Computed values

| crystal | space group | case | method | remark | result | experiment |
|---|---|---|---|---|---|---|
| BMo$_{2}$Si | P6$_{3}$/mmc, no. 194 | - | DFT (PBEsol) | - | D(E) averaged from about 0.2 eV below to about 0.2 eV above E$_{F}$ 0.502 states/eV per atom; Voigt–Reuss–Hill shear modulus 108.3 GPa; Hill-averaged Young's modulus 282.4 GPa; elastic stiffness constant C$_{11}$ 340.4 GPa; elastic stiffness constant C$_{12}$ 143.8 GPa; elastic stiffness constant C$_{13}$ 224.1 GPa | - |
| zincblende magnesium monosulfide | - | - | DFT (r2SCAN) | - | average volume per atom 22.7 Å3/atom | MgS (Fm-3m): volume 17.61 Å³/atom (diffraction) |
| MoO$_{8}$V$_{2}$ | Cmm2, no. 35 | -0.75% strain applied along the [010] axis | evGW0@r²SCAN | - | calculated band-gap energy 2.58 eV | - |
| SeTeTi | P$\bar{3}$m1, no. 164 | same cell size and shape as HfSeTe | r²SCAN+D3(BJ) | - | average nearest-neighbour interatomic distance 2.706 Å; average distance from the Ti site to its 6 nearest neighbors 2.706 Å | - |
| S$_{2}$Te$_{3}$Zn$_{5}$ | Imm2, no. 44 | - | PET-MAD-S 1.6 (machine-learned potential) | - | Voigt–Reuss–Hill shear modulus 27.71 GPa; Hill-averaged Young's modulus 71.20 GPa; highest Gamma-point phonon wavenumber of the calculated cell 299.6 cm-1; ν$_{H}$ 0.285; polycrystalline longitudinal sound velocity 4.202 km/s; isotropic aggregate V$_{S}$ 2.306 km/s | - |
| InSr$_{4}$Zn | P4/mmm, no. 123 | - | DFT (PBEsol) | - | D(E) averaged from about 0.2 eV below to about 0.2 eV above E$_{F}$ 0.786 states/eV per atom; Voigt–Reuss–Hill shear modulus 14.30 GPa; Hill-averaged Young's modulus 34.62 GPa; elastic stiffness constant C$_{11}$ 42.17 GPa; elastic stiffness constant C$_{12}$ 7.07 GPa; elastic stiffness constant C$_{13}$ 13.02 GPa | - |
| Y2Sc4In2PN | I4/mmm | - | DFT (PBEsol) | - | isotropic aggregate V$_{S}$ 3.427 km/s; Debye temperature from elastic constants 406.9 K | - |
| Nb4ZnGaC2 | P-6m2 | - | DFT (PBEsol) | - | average volume per atom 14.2 Å3/atom | - |
| C$_{3}$TaZr$_{2}$ | P$\bar{3}$m1, no. 164 | - | DFT (LDA) | - | average volume per atom 11.9 Å3/atom | - |
| Ca3PI3 | Pmm2 | - | DFT (LDA) | - | formation enthalpy -1.60 eV atom⁻¹ | - |
| RbMgRhCl6 | P312 | - | DFT (r2SCAN) | without LO-TO splitting | highest-frequency Γ mode without LO–TO splitting 334 cm-1 | - |
| BPt$_{2}$ | P6$_{3}$/mmc, no. 194 | - | SevenNet-0 (machine-learned potential) | doubtful: it relaxed to a cell whose proportions differ from the given one's by over 8% | formation enthalpy -0.25 eV atom⁻¹ | - |
| HfO$_{8}$Si$_{2}$Ti | C222, no. 21 | - | DFT (r2SCAN) | without LO-TO splitting | highest-frequency Γ mode without LO–TO splitting 912 cm-1 | - |
| tetragonal barium molybdate(VI) | - | +0.8% strain applied along the [100] axis | SOGGA11 | - | one-third of the trace of the high-frequency dielectric tensor 3.283; direction-averaged n(0) 1.812 | - |
| Ir4Tl4AlB | C2/m | - | vdW-DF-cx | - | formation enthalpy 0.07 eV atom⁻¹ | - |
| InNSc$_{2}$ | R$\bar{3}$m, no. 166 | - | SevenNet-0 (machine-learned potential) | - | lowest q = 0 optical phonon frequency ν$_{opt}$ (minus sign if imaginary) 79.34 cm-1 | - |